DFT results

Formula, Symmetry, Case, lab value, Functional, Remark, Calculated bandgap energy [eV]
copper indium antimonide (CuIn2Sb2), P2_1/c, -, -, OFR2, -, 0.0
MgCo4Ga3 intermetallic, R-3m, "(11-20) surface plane, film 6.1 angstroms in thickness", -, HSE06, -, 0.0
thallium zirconium bromide (Tl2ZrBr6), -, "(001) film, ~12 Å thick, indexed on the ordered crystal's axes, outermost Br replaced by Cl", -, PBEsol, -, 2.5
lanthanum yttrium nitride (LaYN2), P4/mmm, -, -, HSE06, -, 0.5
Ru1 Se1 Te1, P2/m, -, -, r²SCAN, doubtful: the gap is so narrow that the bands may be crossed or inverted, 0.0
ordered CuCNSe0.25S0.75, Cm, -, -, HSE06, -, 3.3
ordered Sc0.5Ga0.5N(010) surface, C2/m, film 6.2 angstroms in thickness, -, HSE12s, "doubtful: the cells may differ in a second way, such as a distortion that only some of them made, so their differences needn't come from the stated change", 1.9
Ti3Fe intermetallic, Pm-3n, -, -, HISS, -, 0.0
Np4 O1 S3, Pm-3m, -, -, HSE06, -, 0.0
nickel gallium antimonide (Ni8Ga2Sb), C2/m, -, -, HSEsol, -, 0.0
La1 N2 O1 Ta1(010) surface, Pbcm, film 5.6 angstroms in thickness, "bulk La1 N2 O1 Ta1 (alloy, C2/m): band gap 1.9 eV (optical measurement)", HISS, -, 3.6
Hf2RuPdBi2 intermetallic, I-42d, -, -, HSE06, -, 0.7
BaAu2P4, Fddd, -, -, HSE06, -, 0.7
magnesium platinum silicide (MgPt2Si2), C2/m, "(010) surface plane, film 13.7 angstroms in thickness", -, HSE06, -, 0.0
Fr2PdH6, Fm-3m, "(110) surface, 6.4 Å film", -, HSE06, -, 4.4
yttrium molybdenum nitride (YMoN3), C2/c, "(001) surface plane, film 11.5 angstroms in thickness", -, HSE06, -, 2.4
gold silicide (Au4Si), C222_1, "(110) surface plane, film 14.0 angstroms in thickness", -, PBEsol, -, 0.0
Ge2SnCl4F4, C2/m, -, -, LDA, -, 2.0
TaW2 intermetallic, P2_1/m, -, -, r²SCAN, -, 0.0
Sc4Pt2AgZn intermetallic, R-3m, "(11-20) surface plane, film 9.3 angstroms in thickness", -, HSE06, -, 0.0
cesium arsenide (Cs2As3), Fmmm, -, -, HSE06, -, 1.0
V5W4Ru, -, "(101) film, about 9 Å thick ({510} on the underlying cubic axes)", -, HSE06, -, 0.0
Sc4AuGa3 intermetallic, P4/mmm, "(110) surface plane, film 4.7 angstroms in thickness", -, HSE06, -, 0.0
barium aluminum germanide (BaAl2Ge2), I4/mmm, "(101) surface plane, film 8.1 angstroms in thickness", -, LDA, -, 0.0
12H polytype of CdI2, P-3m1, "sheet, 3-layer", bulk CdI2 (phase not stated): band gap 3.1 eV (bulk), HSE06+D3, -, 3.3
Cr5Mn intermetallic, Cmmm, -, -, LDA, -, 0.0
ordered Mg0.4Cd0.6S0.6Se0.4(100) surface, Imm2, film 8.3 angstroms in thickness, -, HSE06, -, 2.8
potassium copper chloride (KCuCl2), -, "(11-20) film, ~10 Å thick, indexed on the ordered crystal's axes, outermost K replaced by Rb", -, HISS, -, 5.4
potassium sodium zinc selenide (KNaZnSe2), -, "(001) film, ~8 Å thick, indexed on the ordered crystal's axes, outermost Se replaced by S", -, HISS, -, 3.5
strontium gallium phosphide (SrGaP), Pnma, -, -, PBEsol+D3, -, 0.0
yttrium nickel germanide (Y2NiGe6), Amm2, "(010) surface plane, film 7.9 angstroms in thickness", -, HSE06, -, 0.0
silver cadmium tin sulfide (Ag2CdSnS4), Pmn2_1, -, -, GW (G0W0@HSE06), -, 1.6